Simulation summary

With DFT (PBE), we obtain for orthorhombic nickel monosilicide (space group Pnma, #62) (biaxially strained by +1% in the (001) plane) a volume of 12.4 Å³/atom. In the lab, unstrained NiSi (Pnma) shows a volume of 12.15 Å³/atom (diffraction).